{"formula": "tetragonal TaCo₄Be₃", "sg": "P4/mmm", "xc": "DFT (r2SCAN)", "formation energy per atom [eV/atom]": -0.20}
{"formula": "orthorhombic Sr₂MoO₄", "sg": "Cmce", "xc": "r2SCAN+U", "formation energy per atom [eV/atom]": -2.77}
{"formula": "triclinic TlAg₂₃S₈F₈", "sg": "P1", "xc": "DFT (r2SCAN)", "formation energy per atom [eV/atom]": -0.58}
{"formula": "Ag3BiSe4", "sg": "C2/m", "xc": "r2SCAN+rVV10", "formation energy per atom [eV/atom]": -0.19}
{"formula": "monoclinic Na₂Sn₂Se₃", "sg": "P2₁/c", "xc": "r2SCAN+rVV10", "formation energy per atom [eV/atom]": -0.78}
{"formula": "triclinic ZnNiC₈O₈N₁₂H₂₀Cl₄", "sg": "P1̄", "case": "nonmagnetic calculation", "xc": "HSE06+D3", "formation energy per atom [eV/atom]": -0.69}
{"formula": "Li3TlNb8O22", "sg": "P1", "xc": "r2SCANh", "formation energy per atom [eV/atom]": -2.75}
{"formula": "tetragonal SrMn₄O₈", "sg": "I4/m", "xc": "DFT (r2SCAN)", "formation energy per atom [eV/atom]": -2.23}
{"formula": "monoclinic YAg₃Cl₆", "sg": "C2/m", "xc": "DFT (r2SCAN)", "formation energy per atom [eV/atom]": -1.42}
{"formula": "orthorhombic Y₃Ni₄Ge₄", "sg": "Immm", "xc": "DFT (r2SCAN)", "formation energy per atom [eV/atom]": -0.77}
{"formula": "Zr31CdGa16", "sg": "Fmm2", "xc": "DFT (r2SCAN)", "formation energy per atom [eV/atom]": -0.51}
{"formula": "CsCl-type ScRh", "experiment": "formation enthalpy -189 kJ/mol", "xc": "r2SCAN+rVV10", "formation energy per atom [eV/atom]": -1.06}
{"formula": "tetragonal Y₅Ga₂Sb", "sg": "I4/mcm", "xc": "DFT (r2SCAN)", "formation energy per atom [eV/atom]": -0.77}
{"formula": "orthorhombic RhW₇Se₁₆", "sg": "Amm2", "xc": "r2SCAN+rVV10", "formation energy per atom [eV/atom]": -0.51}
{"formula": "tetragonal Sr₃Al₂O₆", "sg": "I4/mmm", "experiment": "Sr3Al2O6 (Pa-3): formation enthalpy -844.79 kcal/mol, or -3.3303 eV/atom (298 K)", "xc": "DFT (r2SCAN)", "formation energy per atom [eV/atom]": -3.17}
{"formula": "monoclinic RaBe(PO₄)F", "sg": "Cc", "xc": "r2SCAN+rVV10", "formation energy per atom [eV/atom]": -3.21}
{"formula": "La16Pd31PtB32C16", "sg": "I-42m", "xc": "DFT (r2SCAN)", "formation energy per atom [eV/atom]": -0.58}
{"formula": "trigonal ZrPd₂P₂", "sg": "P3̄m1", "xc": "DFT (r2SCAN)", "formation energy per atom [eV/atom]": -0.90}
{"formula": "tetragonal ZrTe", "sg": "P4/nmm", "xc": "DFT (r2SCAN)", "formation energy per atom [eV/atom]": -1.00}
{"formula": "monoclinic NaBi₅Ta₄O₁₈", "sg": "Cm", "xc": "hybrid DFT (HSE06)", "formation energy per atom [eV/atom]": -2.14}
{"formula": "rhombohedral Zr₆F", "sg": "R3̄", "case": "nonmagnetic calculation", "xc": "DFT (r2SCAN)", "formation energy per atom [eV/atom]": -0.61}
{"formula": "tetragonal Ru₄Ir₅", "sg": "I4/mmm", "xc": "DFT (r2SCAN)", "formation energy per atom [eV/atom]": -0.02}
{"formula": "orthorhombic LaRhGe", "sg": "Pnma", "xc": "DFT (r2SCAN)", "formation energy per atom [eV/atom]": -0.96}
{"formula": "trigonal Ru₁₅PtB₂₄", "sg": "P3m1", "xc": "DFT (r2SCAN)", "formation energy per atom [eV/atom]": -0.32}
{"formula": "orthorhombic DyFeO₃", "sg": "Pnma", "experiment": "formation enthalpy -1379 kJ/mol, or -2.858 eV/atom (compiled experimental thermochemistry)", "xc": "r2SCAN+U", "formation energy per atom [eV/atom]": -2.90}
{"formula": "perovskite GdVO₃", "xc": "DFT (r2SCAN)", "formation energy per atom [eV/atom]": -3.25}
{"formula": "orthorhombic Ba₂ThS₄", "sg": "Pbam", "xc": "DFT (r2SCAN)", "formation energy per atom [eV/atom]": -2.42}
{"formula": "ScZr3N2", "sg": "P63/mmc", "xc": "DFT (r2SCAN)", "formation energy per atom [eV/atom]": -1.30}
{"formula": "V5C2", "sg": "P-1", "xc": "OFR2", "formation energy per atom [eV/atom]": -0.44}
{"formula": "orthorhombic Na₂LaGe₄", "sg": "Immm", "xc": "DFT (r2SCAN)", "formation energy per atom [eV/atom]": -0.43}
{"formula": "Cu2ZnSnSe4", "sg": "I-42m", "experiment": "Cu2ZnSnSe4 (I-4): formation enthalpy -391.91 kJ/mol (298 K, calorimetry from elements)", "xc": "DFT (PBEsol)", "formation energy per atom [eV/atom]": -0.36}
{"formula": "tetragonal Sc₄SbTe₃", "sg": "I4/mmm", "xc": "r2SCAN+rVV10", "formation energy per atom [eV/atom]": -1.26}